Formula, Space group, Method, Formation enthalpy [eV/atom], measured
BiAsO4, Pmn21, r2SCAN, -1.4, BiAsO4 (phase not stated): formation enthalpy = -795.21 kJ/mol (298.15 K)
cubic rubidium tellurate, "Fd-3m, cubic", r2SCAN, -1.5, -
tetragonal BaNa2O, "P4/nmm, tetragonal", r²SCAN+rVV10, -1.2, -
Hf2CBi, P63/mmc, r2SCAN, -0.7, -
AlB2-type scandium diboride, -, r2SCAN, -0.9, "formation enthalpy = -307 kJ/mol (298 K, solute-solvent drop calorimetry)"
trigonal Cs3As5O9, "P31m, trigonal", r²SCAN+rVV10, -1.6, -
CsK5O2I2, P4/mmm, r²SCAN+rVV10, -1.4, -
monoclinic NbTaRb2O6, "C2/m, monoclinic", r2SCAN, -2.8, -
tetragonal Tl2Cu, "I4/mcm, tetragonal", r2SCAN, 0.2, -
cubic SnCd3Rh4, "Im-3m, cubic", r2SCAN, -0.3, -
LaCuSn, P63mc, PBEsol, -0.6, -
tetragonal Pt5CaP, "P4/mmm, tetragonal", r2SCAN, -0.7, -
trigonal tellurium dioxide, "P3_221, trigonal", r2SCAN, -1.1, TeO2 (P41212): formation enthalpy = -77.1 kcal/mol (298 K)
β-silver telluride, "P2_1/c, monoclinic", r2SCAN, -0.1, formation enthalpy = -37.22 kJ/mol (tabulated standard enthalpy of formation)
trigonal beryllium hydroxide, "P-3m1, trigonal", r²SCAN+rVV10, -1.6, Be(OH)2 (P212121): formation enthalpy = -902.5 kJ/mol (298 K)
CuAlSi2As4, I-42m, HSE06, -0.2, -
K3BAs2, R-3c, r²SCAN+rVV10, -0.5, -
tetragonal ScMg3PS3, "P4/mmm, tetragonal", HSE06, -1.6, -
cubic RuTaTi2, "Fm-3m, cubic", PBE, -0.2, -
orthorhombic NaBiI4O12, "P2_12_12, orthorhombic", r²SCAN+rVV10, -0.7, -
cubic MoNb2Ti, "F-43m, cubic", r2SCAN, 0.0, -
hexagonal Ti2B2S, "P6_3/mmc, hexagonal", r²SCAN+rVV10, -1.3, -
CaZnAsH, R-3m, r2SCAN, -0.8, -
NiHfSe2, P3m1, r2SCAN, -1.0, -